Task: estimate the r²SCAN+rVV10 result for CrAu$_5$ (Cmmm, no. 65).
Answer: magnetic moment 0.00 μB per atom

Task: estimate the r2SCAN result for HfSnO4 (Cmmm) (-4.5% biaxial strain in the (001) plane).
Answer: energy relative to the unstrained cell 62.29 meV/atom and mean in-plane stress, positive in tension -18.45 GPa

Task: estimate the r²SCAN+rVV10 result for Ta$_2$NbSnS$_8$ (Pmm2, no. 25).
Answer: density of states within about 0.4 eV of the Fermi level 0.456 states/eV per atom

Q: What does MACE-MPA-0 (machine-learned potential) give for WPtCu (I4mm, no. 107)?
A: The elastic constant C44 is 138.1 GPa, the Poisson's ratio (Hill average) is 0.324, the longitudinal speed of sound in a polycrystal is 4.510 km/s, the transverse speed of sound in a polycrystal is 2.300 km/s and the elastic Debye temperature is 315.1 K.

In experiments on Rb2ZrCl6 (Fm-3m), the volume is 29.29 Å³/atom (diffraction).
Q: What does HSE06 give for Rb$_2$ZrCl$_6$ (R-3, no. 148)?
A: The volume is 30.8 Å³ per atom.

Q: What does PBEsol give for Ti$_4$In$_2$CO (P-3m1, no. 164)?
A: The lowest optical phonon at the zone centre (negative if imaginary) is 66.03 cm⁻¹, the resistivity from phonons at 300 K (in the basal plane) is 42.39 μΩ cm, the resistivity from phonons at 300 K (along c) is 178.6 μΩ cm, the electron-phonon coupling constant λ is 0.536 and the electrons' mean free path at 300 K is 5.129 nm.

Q: What does HSE06 give for YbHgSn (P6$_3$mc, no. 186) (-2% equibiaxial strain in (0001))?
A: The volume is 25.7 Å³ per atom.

Task: estimate the PBEsol on HSE06 bands+SOC result for Al$_2$S$_3$ (Imm2, no. 44).
Answer: electron mobility at 300 K (mean over directions) 108.5 cm²/(V s) and hole mobility at 300 K (mean over directions) 11.85 cm²/(V s)

Task: estimate the HSE06 result for CdZnTe2 (Pmm2) (-2% biaxial strain in the (001) plane).
Answer: volume 31.5 Å³ per atom

Task: estimate the optB86b-vdW result for Ir$_2$PdGa (P4/mmm, no. 123) (with the lattice vectors of Ir$_2$NiGa).
Answer: density of states within about 0.2 eV of the Fermi level 0.678 states/eV per atom and mean Fermi velocity 3.986 10⁵ m/s

Task: estimate the r2SCAN result for Sr$_2$AgAuPSb (Cm, no. 8).
Answer: highest zone-centre vibration of the computed cell 236.1 cm⁻¹ and energy of mixing from Sr2Ag2PSb and Sr2Au2PSb in the P-6m2 structure 3.549 meV/atom

In experiments on BPO4 (I-4), the bulk modulus is 56 GPa (powder, high-pressure X-ray diffraction).
Task: estimate the PBEsol result for cristobalite-type BPO$_4$ (I-4, no. 82) (external pressure of 8 GPa).
Answer: bulk modulus 86 GPa